Simulation summary

Na3LiSn2O6 in P1 was studied in DFT-PBEsol (remark: doubtful), where its directionally averaged hole effective mass (harmonic mean) equals 2.601 m_e. Within r2SCAN+SOC, Br4 Cs2 F2 Ge1 Sn1 in Pm (remark: doubtful) is found to have a directionally averaged hole effective mass (harmonic mean) of 1.652 m_e. Within DFT-PBEsol, NiAs-type magnesium telluride (+1.5% biaxial strain in the (0001) plane) is found to have a frequency of the lowest Γ-point optical mode (negative values denote imaginary frequencies) of 92.29 cm-1, an average high-frequency dielectric constant of 9.109, a direction-averaged n(0) of 3.018 and a double refraction (ne − no) of 0.018. Within DFT-PBEsol, Cd1 Hg1 Se2 in P4̄m2 is found to have a Γ-point frequency of the computational cell's topmost phonon branch of 182.8 cm-1 and an alloy formation enthalpy from the F4̄3m parent compounds CdSe and HgSe of 4.418 meV/atom. anti-CdI2-type dititanium monoxide was studied in WC, where its density of states within about 0.2 eV of the Fermi energy equals 0.354 states/eV per atom and its mean carrier speed at the Fermi energy equals 3.888 10⁵ m/s. Al2 Mo1 W1 in P4mm was studied in DFT-HSE06, where its frequency of the lowest Γ-point optical mode (negative values denote imaginary frequencies) equals 180.2 cm-1. Within DFT-HSE06, Sr2SnO3F2 in P4/nmm is found to have a calculated E_gap of 3.50 eV. Within DFT-PBEsol, V2NbMoSi4 in Pmm2 is found to have a density of states within about 0.2 eV of the Fermi energy of 0.611 states/eV per atom, a Hill-averaged shear modulus GH of 56.18 GPa, an E_Hill of 152.9 GPa, a Hill-averaged Poisson ratio of 0.361, a vL (polycrystal) of 6.567 km s⁻¹ and a polycrystalline shear wave velocity of 3.062 km s⁻¹. Al2Te5 in Cmc21 (+2% biaxial strain in the (001) plane, other dimensions held) was studied in HSE06+D3, where its calculated Eg^dir equals 1.774 eV, its E_strained − E_unstrained equals 3.873 meV/atom and its average in-plane stress (σxx + σyy)/2 (tensile > 0) equals 0.933 GPa. Al1 Ga1 In4 N6 in P3m1 was studied in PET-OMAD-S+D3(BJ) (machine-learned potential) (remark: without LO-TO splitting), where its highest Γ-point phonon frequency equals 755 cm-1. orthorhombic lanthanum scandium oxide in Pnma (+0.8% biaxial strain in the (001) plane) was studied in evGW0@PBEsol, where its calculated Eg^dir equals 7.190 eV. Measurements on unstrained LaScO3 (Pnma) find a band gap of 6.0 eV (onset of optical conductivity). Within DFT-PBEsol, Mg3 O6 Sc2 in R3m is found to have a directionally averaged hole effective mass (harmonic mean) of 1.316 m_e, a Hill-averaged shear modulus GH of 56.74 GPa, an E_Hill of 149.9 GPa, an elastic tensor component C11 of 234.7 GPa and an elastic tensor component C12 of 135.6 GPa. Within CHGNet 0.3.0 (machine-learned potential), Ti3MoCuNi in I4/mmm (+2% biaxial strain in the (110) plane, other dimensions held) is found to have an E_strained − E_unstrained of 10.16 meV/atom and an average in-plane stress (σxx + σyy)/2 (tensile > 0) of 5.045 GPa. Ga2 Ge1 Zr1 in I4/mmm was studied in DFT-PBEsol, where its Debye temperature from elastic wave velocities equals 337.5 K. Within r2SCAN+D3(BJ), Al1 Ga7 S8 in P3m1 (+0.5% uniaxial strain along [11-20]) is found to have a frequency of the lowest Γ-point optical mode (negative values denote imaginary frequencies) of 15.37 cm-1. Within DFT-r2SCAN, TiAuAl in Immm is found to have a density of states within about 0.2 eV of the Fermi energy of 0.824 states/eV per atom and a ΔE relative to F4̄3m of 7.34 meV/atom. Within r2SCAN+rVV10, Ni₂Si (dinickel silicide) in Pmmn is found to have a cell volume per atom of 10.7 Å³/atom. In the lab, Ni2Si (P63/mmc) shows a volume of 10.22 Å³/atom (diffraction). Ca2AgIn in P4/mmm was studied in DFT-PBEsol, where its E_form equals -0.39 eV per atom. Within DD-r2SCANH, Ga3 In1 N4 in Amm2 (-1% biaxial strain in the (001) plane) is found to have a calculated Eg^dir of 2.081 eV. Measurements on In0.25Ga0.75N (alloy, wurtzite, P63mc) find a band gap of 2.71 eV (film, spectroscopic ellipsometry). Within DFT-HSE06, Mg4 Rb1 Sb3 in P4/mmm (at 2 GPa) is found to have a calculated Eg^dir of 1.405 eV. Co1 Cu2 In2 in P3m1 (at 4 GPa) was studied in PBEsol+SOC, where its calculated E_gap equals 0.00 eV. O2 Sn1 Sr1 in Pmmn was studied in WC, where its cell volume per atom equals 20.4 Å³/atom. Within DFT-r2SCAN, Bi2 La1 Y1 in R3̄m (-0.5% biaxial strain in the (10-10) plane) is found to have a c of 22.34 Å, a mass density of 7.881 g/cc, a mean NN distance of 3.211 Å, a smallest first-neighbour distance of lanthanum of 3.293 Å, a longest La bond length in the first coordination shell of 3.299 Å and a perpendicular strain ε⊥ along the (101̄0) normal of 0.406 %. fluorite-type barium difluoride (started as fluorite) was studied in AFQMC, where its E_coh equals 5.364 eV per atom. When it is measured, the cohesive energy is 5.31 eV per atom (heats of formation).